Within GW (G0W0@r²SCAN), F2PtSSe5 (P1) is found to have a theoretical energy band gap of 1.78 eV. RhC6N6H3 (P-31m) (+2.4% biaxial strain in the (0001) plane) was studied in DFT (PBEsol), where its mean atomic volume equals 14.0 Å^3/atom. Nb3Mn5Co3Al (P3m1) was studied in HSEsol, where its theoretical energy band gap equals 0.00 eV. Within DFT (r2SCAN), SiU3 (I4/mcm) (ε_biax = +1.2% in the (100) plane) is found to have an electronic density of states near the Fermi level (within about 0.2 eV) of 1.893 states/eV per atom, an energy difference ΔE with respect to the unstrained lattice of 5.173 meV/atom and a mean in-plane normal stress in the tension-positive convention of 3.539 GPa. Within LAK, PtSn4 (Ccce) (uniaxial [100] strain of +1%) is found to have an electronic density of states near the Fermi level (within about 0.2 eV) of 0.257 states/eV per atom, an energy difference ΔE with respect to the unstrained lattice of 0.828 meV/atom and a uniaxial stress σ (positive in tension) of 1.056 GPa. Within DFT (LDA), TaWMoS6 (Cm) (+2% biaxial strain in the (001) plane) is found to have an electronic density of states near the Fermi level (within about 0.2 eV) of 0.305 states/eV per atom. Within hybrid DFT (HSE06), AgGaSe2 (P42/m) is found to have a mean atomic volume of 34.5 Å^3/atom. Measurements on AgGaSe2 (I-42d) find a volume of 24.42 Å³/atom (diffraction). Within MACE-MPA-0 (machine-learned potential), Mg3Ni3P4 (P-43m) is found to have a lowest zone-center optical phonon frequency (negative if imaginary) of 89.05 cm-1. HgSSeZn (R3m) (ε_biax = -3% in the (0001) plane) was studied in DFT (LDA), where its lowest zone-center optical phonon frequency (negative if imaginary) equals 28.83 cm-1. SrCa5Se6 (C2/m) was studied in PET-OMat-S (machine-learned potential), where its lowest zone-center optical phonon frequency (negative if imaginary) equals 95.77 cm-1. C18H8N4O2 (C2/m) was studied in HSE06+D3, where its lattice parameter a equals 10.42 Å, its cell parameter along the b axis equals 15.92 Å, its lattice constant c equals 3.824 Å, its calculated density equals 1.644 g/cm³, its average nearest-neighbor distance equals 1.199 Å and its conventional unit-cell parameter β equals 95.81 °. Experimentally, it has a = 10.591, b = 16.035, c = 3.802 Å (296 K, X-ray diffraction, on the paper's own axes). Within rev-vdW-DF2, AlGaSb2 (P63mc) is found to have an enthalpy of formation of 0.06 eV atom⁻¹.